Calculated properties

formula  space group  system  functional  remark  calculated min. direct gap [eV]  experiment
cubic SrTiO3  Pm-3m, cubic  (001) biaxial strain, ε = +1.5%  GW (G0W0@PBE)  -  3.574  unstrained SrTiO3 (cubic perovskite, Pm-3m): smallest direct gap = 3.75 eV
Cu3TaSe3S  R3m, rhombohedral  -  DFT-LDA  -  2.058  -
Sb2Se2Te  R-3m, rhombohedral  (0001) biaxial strain, ε = +2%  DFT-LDA  doubtful: the gap is so narrow that the bands may be crossed or inverted  0.026  -
β-quartz SiO2  -  -2% strain applied along the [11-20] axis  PBE0@PBE  -  8.293  unstrained SiO2 (P42/mnm): optical gap = 8.75 eV (single crystal, 290 K, optical absorption threshold)